Formula  Symmetry  System  Method  Result  experiment
Be3Cd2STe4  Cm  -  GGA-PBEsol  bulk modulus K 54 GPa  -
CMgNiRh2  P4/mmm  -  r2SCAN meta-GGA  electronic DOS in a window of about ±0.2 eV centered on the Fermi energy 0.249 states/eV per atom  -
In4N3Te  Pm-3m  -  r2SCAN meta-GGA  average volume per atom 18 Å3/atom  -
AlBrI2  Cm  -  BEEF-vdW  calculated minimum direct band gap 2.372 eV  -
B6Hf2Si  P6/mmm  -  HSE06 hybrid DFT  calculated bandgap energy 0.0 eV  -
NbO4Sc  C2/c  -  r2SCAN meta-GGA  effective mass of electrons 1.45 m0  -
KRh2P2  I4/mmm  -  rVV10  average volume per atom 20 Å3/atom  volume 19.59 Å³/atom (diffraction)
Al2Ga2SnAs2Se  C2  -  GGA-PBEsol  average volume per atom 25 Å3/atom  -
Al3In9Ru4  P1  +2.4% biaxial strain in the (001) plane, other dimensions held  GGA-PBEsol  strain energy per atom 15.47 meV/atom; average in-plane normal stress (+ tensile, − compressive) 4.718 GPa  -
BrCl2F6K3  C2/m  -  r2SCAN meta-GGA  effective mass of electrons 1.55 m0  -
Al2AsGaP2  I-4m2  +4.5% uniaxial strain along [110]  rSCAN  strain energy per atom 12.80 meV/atom; σ (uniaxial, tension positive) 4.505 GPa  -
Ba2GaNbO6  Fm-3m  -1.5% biaxial strain in the (111) plane  HSE06 hybrid DFT  calculated minimum direct band gap 4.828 eV  -